Crystal, Space group, Case, experiment, Functional, Remark, Result
Al3BN2P2, P-4m2, "+2.4% biaxial strain in (001), no Poisson relaxation", -, PET-OMat-S+D3(BJ) (machine-learned potential), without LO-TO splitting, ω_max(Γ) 682 cm^-1
GeSi4C, Imm2, -, -, DFT (PBEsol), -, atomic volume 16.9 Å3/atom
WNi4, I4/m, -2.4% uniaxial strain along [110], unstrained WNi4 (I4/m): volume 11.67 Å³/atom (diffraction), r2SCAN meta-GGA, -, atomic volume 11.3 Å3/atom
β-Zn2P2O7, C2/m, -, -, PET-OMat-S (machine-learned potential), -, frequency of the lowest Γ-point optical mode (negative values denote imaginary frequencies) 51.31 cm^-1
Sn2Pd2Sr, C2/m, -, -, MACE-MPA-0 (machine-learned potential), -, atomic volume 24.7 Å3/atom
EuLaPo2, P4/mmm, -, -, DFT (PBEsol), -, net magnetic moment μ 1.76 μ_B/atom
SrBaBr2I2, Imma, -, -, DFT (PBEsol), -, atomic volume 35.1 Å3/atom
CaSrRbO6I, R3, external pressure of 10 GPa, -, DFT (PBEsol), -, atomic volume 14.1 Å3/atom
LiIBr2, P63/mmc, -, -, WC, -, calculated band gap Eg 0.60 eV
Ag3As, Pmmn, -, -, optB88-vdW, doubtful: it includes the strain energy of another functional's geometry, ΔEf 0.11 eV atom⁻¹
Cr5S4, I4/m, lattice parameters set to V5S4 values, -, DFT (PBEsol), -, net magnetic moment μ 0.21 μ_B/atom
Sn3Se4Te2, P3m1, -, -, HSE06+D3(BJ), -, atomic volume 26.4 Å3/atom